C34H20F4O2 in P-1
functional: r2SCAN+D3(BJ)
maximum first-shell bond length around carbon: 1.457 Å

CoHfSi in R-3m
functional: SevenNet-l3i5 (machine-learned potential)
elastic tensor component C44: 45.91 GPa
Poisson's ratio (Voigt–Reuss–Hill average): 0.388
longitudinal wave speed c_L in a polycrystal: 4.626 km s⁻¹
transverse wave speed c_T in a polycrystalline solid: 1.980 km s⁻¹
Debye temperature Θ_D from the average sound velocity: 262.6 K

GaAu2RuSc4 in R-3m
functional: r2SCAN+rVV10
DOS within ~0.2 eV of E_F: 0.574 states/eV per atom

full-Heusler GaMnCo2, -2.4% strain along the [110] axis, no transverse cell relaxation
functional: MACE-MPA-0 (machine-learned potential)
E(ε) − E(0): 7.452 meV per atom
uniaxial normal stress (compression negative): -8.621 GPa

CdAgNaSeS in P3m1, +3% strain along the [1-100] axis, no transverse cell relaxation
functional: r2SCAN
E(ε) − E(0): 4.030 meV per atom
uniaxial normal stress (compression negative): 2.005 GPa

OsTa5 in Cmmm
functional: MACE-MPA-0 (machine-learned potential)
remark: without LO-TO splitting
highest-frequency Γ mode without LO–TO splitting: 175 cm⁻¹

C20H10N4O2 in P-1, at 3 GPa
functional: PET-OMat-S+D3(BJ) (machine-learned potential)
mean atomic volume: 8.7 A^3/atom
experimental value: C20H10N4O2 (P-1) at ambient pressure: volume 10.30 Å³/atom (296 K, diffraction)

Sn7Si2C3 in P3m1, at 2 GPa
functional: r2SCAN
DOS within ~0.4 eV of E_F: 0.352 states/eV per atom

titania in R3m
functional: r2SCAN+D3(BJ)
mean atomic volume: 11.3 A^3/atom
experimental value: TiO2 (P42/mnm): volume 10.40 Å³/atom (diffraction)

CsZn4Bi3 in P4/mmm
functional: PET-OMat-S (machine-learned potential)
mean atomic volume: 31.8 A^3/atom

GaCu2AuS4 in I-42m, biaxial ε_∥ = +1%, (001) plane
functional: r2SCAN
DOS within ~0.2 eV of E_F: 0.640 states/eV per atom
E(ε) − E(0): 0.710 meV per atom
⟨σ_∥⟩ (tension positive): 0.658 GPa

Zn4CoY in F-43m
functional: optPBE-vdW
mean atomic volume: 15.9 A^3/atom